## α-copper gallium oxide, tellurium substitutional on copper, 14.3% Te
mBJ results
computed widest DOS gap near the Fermi level EF: 0.530 eV
computed ε(lowest unoccupied) − ε(highest occupied): 0.000 eV
experiment: undoped CuGaO2 (R-3m): band gap 2.55 eV (powder, optical absorption)

## ordered In0.2Ga0.8P0.2As0.8 (space group #44)
PET-MAD-S 1.6 (machine-learned potential) results
remark: without LO-TO splitting
top zone-centre optical mode: 345 cm-1

## Mg7Sc (space group #139), neutral scandium-on-magnesium antisite (next to 10 Mg and 2 Sc), 72-atom cell, Mg-rich
r2SCAN+rVV10 results
E_f: 0.38 eV

## AsBa3P (space group #65), tin substitutional on arsenic (4-fold site), 1 in 6
SOGGA results
remark: doubtful: the moment doesn't fit the electron count, so bands are partly filled on this k-mesh
total spin moment ms of the cell: 0.756 μB
maximum spin magnetic moment on a single atom: 0.205 μB

## ordered TaW0.5Mo0.5 (space group #99)
PET-OMAD-S (machine-learned potential) results
elastic stiffness coefficient c44: 69.08 GPa
Poisson's ratio νH in the Hill approximation: 0.352
polycrystalline P-wave velocity: 4.439 km/s
polycrystalline shear wave velocity: 2.119 km/s
ΘD (elastic): 278.6 K

## BiF2Cl (space group Cmcm), (001) surface, 3.6 Å film
HSE06 hybrid DFT results
E_surf: 0.20 J/m²

## AtPoRh (space group #12), free-standing 2D crystal, 2 layers
N12-SX results
computed direct gap Eg,dir: 1.299 eV

## Pd4CuSn (space group C2/m), (100) surface, 9.0 Å film
r2SCAN meta-GGA results
E_surf: 1.27 J/m²

## CaCuS2ScTe (space group #63), neutral tellurium-on-copper antisite, 36-atom cell
GGA-PBEsol results
computed ε(lowest unoccupied) − ε(highest occupied): 0.000 eV

## Ir3W (space group #221), tantalum substitutional on tungsten, 1 in 8
HSE06 hybrid DFT results
near-Fermi-level density of states (DOS, window half-width ≈ 0.4 eV): 0.508 states/eV per atom

## InSb2Ti6 (space group #189), (10-10) face, 18.8 Å film
r2SCAN-L results
WF: 3.89 eV

## IrRuW2 (space group #12)
PET-OMAD-S (machine-learned potential) results
bulk modulus: 318 GPa

## F6PdZn (space group #148), (11-20) face, 12.5 Å film
WC results
EA: 7.78 eV

## Fe5O8 (space group C2/m)
HSE06 hybrid DFT results
remark: doubtful
computed bandgap: 1.26 eV

## AlSbSe4 (space group C2/m)
HSE06+D3(BJ) results
near-Fermi-level density of states (DOS, window half-width ≈ 0.4 eV): 0.339 states/eV per atom

## ordered Rb0.4Na0.6Br (space group #12), (010) face, 6.7 Å film
DFT-LDA results
EA: 1.95 eV

## Mn4N3Zn (space group #194), cadmium substitutional on zinc, 16.7% Cd
r2SCAN meta-GGA results
lattice parameter a: 2.948 Å
unit-cell parameter c: 22.93 Å
mean distance between the dopant and its 12 nearest neighbours: 2.872 Å
ΔV_atom/V_atom: 1.101 %

## In3Pd2, (100)-oriented slab, about 11 Å thick
vdW-DF3-opt1 results
remark: doubtful
near-Fermi-level density of states (DOS, window half-width ≈ 0.2 eV): 0.436 states/eV per atom

## InSTe (space group #14), (001) face, 13.2 Å film
HSE06 hybrid DFT results
E_vac − E_VBM: 5.80 eV

## Sb3Te4Y8 (space group #12), phosphorus substitutional on tellurium (site 3 of 3), 1 in 8
DFT-LDA results
near-Fermi-level density of states (DOS, window half-width ≈ 0.4 eV): 0.462 states/eV per atom

## BiSb3Se8 (space group #1)
HSE06+D3 results
mean atomic volume: 28.7 A^3/atom

## Al4Ta2Zr (space group #139), (101) face, 4.2 Å film
mTASK results
WF: 4.28 eV

## BCaN3Sr2 (space group #123), (110) face, 5.2 Å film
HSE06 hybrid DFT results
E_vac − E_VBM: 3.24 eV

## MoS2Se2Ta (space group #26), free-standing 2D crystal, 2 layers
r2SCAN+rVV10 results
remark: doubtful
WF: 5.91 eV